According to WC, hexagonal C1 N1 Ta1 W1 (P-6m2) has an E_f of -0.64 eV per atom.
According to EAM (force field), Ti3MoAl2 (P-3m1) (remark: without LO-TO splitting) has a highest phonon wavenumber at q = 0 (without LO–TO splitting) of 272 cm^-1.
At the r²SCAN level, tetragonal Ba1 F4 Pb1 (P4/mmm) shows a calculated minimum direct band gap of 5.353 eV.
According to PBEsol, purple plague (AuAl2) (-0.5% biaxial strain in the (111) plane) (remark: without LO-TO splitting) has a highest phonon wavenumber at q = 0 (without LO–TO splitting) of 269 cm^-1.
According to AM05, Ti2NbAl3 (Cmmm) (remark: doubtful: the average over energy may be far from the value at the Fermi level itself, and can even change the other way) has a density of states within about 0.2 eV of the Fermi energy of 0.696 states/eV per atom.
At the RPA@PBEsol level, cubic Al1 Co1 Pt1 Zr1 (F-43m) (remark: not the ground state; doubtful: it includes the strain energy of another functional's geometry) shows an E_f of -0.75 eV per atom.
According to LDA, β-PbO2 (+2.4% biaxial strain in the (100) plane) has an energy relative to the unstrained structure of 7.031 meV atom⁻¹ and a mean in-plane stress σ∥ (positive = tensile) of 3.471 GPa.
At the HSE06 level, trigonal C1 V2 (P-3m1) (+1% uniaxial strain along [0001]) shows a density of states within about 0.2 eV of the Fermi energy of 0.317 states/eV per atom, a ⟨vF⟩ of 2.748 10⁵ m/s, an energy relative to the unstrained structure of 1.694 meV atom⁻¹ and an applied uniaxial stress (σ > 0 for tension) of 4.827 GPa.
According to HSE12s, cubic Cu2 La1 Mg1 (Fm-3m) (+1.2% biaxial strain in the (111) plane) has a calculated band-gap energy of 0.00 eV.
According to HSE03, trigonal BaSi2 (P-3m1) (at 0.5 GPa) has an atomic volume of 25.1 Å³/atom. When BaSi2 (P-3m1) at ambient pressure is measured, the volume is 25.20 Å³/atom (diffraction).
At the r²SCAN level, Ga2S3 (Imm2) (+1% biaxial strain in the (001) plane, other dimensions held) shows an energy relative to the unstrained structure of 1.082 meV atom⁻¹ and a mean in-plane stress σ∥ (positive = tensile) of 0.968 GPa.
According to PBEsol, triclinic Ag1 Au5 Fr2 S4 (P-1) has a mean bond length at the Au site for 2-fold coordination of 2.319 Å.
According to r2SCAN+D3(BJ), rhombohedral As1 Mg2 P1 Se6 (R3) has an E_f of -0.67 eV per atom.
At the HSE06 level, tetragonal Cl2 Cs2 I2 Sn1 (I4/mmm) shows a calculated band-gap energy of 2.09 eV. Experimentally, it has an optical gap of 2.62 eV.
At the LDA level, monoclinic Bi2 La2 P1 Sb1 Y2 (P2/m) shows an atomic volume of 29.5 Å³/atom.
At the PBEsol level, trigonal Cs1 K2 Nb3 O9 (P3m1) shows an atomic volume of 13.4 Å³/atom.